DFT results

GGA-PBEsol predicts that SnFe2Ba3O9 [P-3m1] has a V/N of 12.6 A^3/atom.
PET-OMat-S (machine-learned potential) gives Cu3ZrS4 [P-43m] a V/N of 21.8 A^3/atom.
MS-PBEl gives MoSrTeO6 [P312] a V/N of 15.3 A^3/atom.
PET-MAD-S 1.6 (machine-learned potential) predicts that B2SbAs [P3m1] has a V/N of 15.9 A^3/atom.
GGA-PBEsol gives ordered Cu2HgSi0.5Ge0.5S2Se2 [P1] a V/N of 20.7 A^3/atom.
HSE gives NaCu2InTiSe4 [P-42m] a V/N of 27.2 A^3/atom.
DFT-LDA predicts that CoCr [P-6m2] has a V/N of 10.2 A^3/atom.
r²SCAN gives ordered YAs0.5Sb0.5 [P6_3/mmc] a V/N of 27.5 A^3/atom.
rVV10 predicts that C8H7ClO2Ru [P-1] (remark: doubtful: the cell isn't fully relaxed) has a V/N of 11.5 A^3/atom.
As measured, unstrained LuTaO4 (P2/c) has a volume of 11.92 Å³/atom (diffraction). PET-MAD-S 1.6+D3(BJ) (machine-learned potential) gives LuTaO4 [Cmc21] (+2% uniaxial strain along [001]) a V/N of 12.9 A^3/atom.
PET-OMat-S+D3(BJ) (machine-learned potential) gives Hg5ZnSTe5 [P3m1] a V/N of 32.4 A^3/atom.
optPBE-vdW predicts that SiMnSe4 [C2/m] has a V/N of 22.3 A^3/atom.
As measured, AsO2 (Pnma) at ambient pressure has a volume of 13.63 Å³/atom (diffraction). vdW-DF-C09 gives AsO2 [Pmna] (under 3 GPa) a V/N of 13.1 A^3/atom.
DFT-LDA predicts that Pt8TaZr [Cmmm] has a V/N of 15.4 A^3/atom.
BEEF-vdW predicts that ordered AgBTe0.25S0.25Se1.5 [P1] has a V/N of 19.9 A^3/atom.
When C10H14N4O3 (P-1) is measured, the volume is 9.83 Å³/atom (298 K, diffraction). r2SCAN+D3(BJ) gives C10H14N4O3 [P-1] (remark: doubtful: the cell isn't fully relaxed) a V/N of 9.2 A^3/atom.
Experiment gives V5Ge3 (P63/mcm) a volume of 14.23 Å³/atom (diffraction). r²SCAN gives V5Ge3 [P6_3/mcm] (remark: doubtful) a V/N of 14.1 A^3/atom.
PET-OMAD-S (machine-learned potential) gives AlKSeS [P-1] (ordering with P-1 symmetry, 43% of pairs unlike) a V/N of 27.7 A^3/atom.
rVV10 gives C10H8Br2F2N2Pd [P-1] a V/N of 12.0 A^3/atom.
r²SCAN gives CrNb3Zr2N6 [P3m1] (spin-restricted) a V/N of 10.8 A^3/atom.
PET-OMat-S (machine-learned potential) predicts that Pd7Co [I4/mmm] has a V/N of 14.9 A^3/atom.
r²SCAN predicts that ordered Mg0.8Cd0.2S0.6Se0.4 [R3m] has a V/N of 19.2 A^3/atom.
r²SCAN gives IrV3N [Pm-3m] a V/N of 11.8 A^3/atom.
GGA-PBEsol gives AlZn2AgLa4 [C2/m] (chemically ordered, C2/m) a V/N of 25.8 A^3/atom.